Calculated properties

Gd2CoSiI2 (P3m1) by HSE -> calculated band gap 0.00 eV
NaLiPbCl4 (Imma) by HSE -> calculated band gap 4.49 eV
TiCoZnAl (F-43m) by r²SCAN -> calculated band gap 0.00 eV
shirokshinite (KNaMg2Si4O10F2) by GW (G0W0 from r2SCAN) -> calculated band gap 9.25 eV
Cs2KSc3F12 (R-3m) by HSE -> calculated band gap 8.84 eV
MnTiS4 (P2/m) by HSE -> calculated band gap 0.48 eV
BaCu10P4 (C2/m) by HSE -> calculated band gap 0.00 eV
C13H9Fe2NO6S (P-1) by HSE -> calculated band gap 3.34 eV
CeRh2O5 (Pnma) by HSE -> calculated band gap 1.96 eV
β-TeO2 (Pbca) by GW (G0W0 from r2SCAN) -> calculated band gap 4.40 eV [experiment: optical gap = 3.7 eV (optical absorption)]
MgZn2CrN4 (Pmn2_1) by HSE -> calculated band gap 2.23 eV
Ba12Au6Sb (Im-3) by r²SCAN -> calculated band gap 0.00 eV
CdTcCl6 (P-31m) by r2SCAN+rVV10 -> calculated band gap 1.84 eV
double perovskite Sr2TbRuO6 by HSE (remark: 4f levels left out) -> calculated band gap 2.40 eV
Ca6NiN5 (P6_3/mcm) by r²SCAN -> calculated band gap 0.33 eV
CsRb2CeI8 (P2/m) by HSE -> calculated band gap 0.00 eV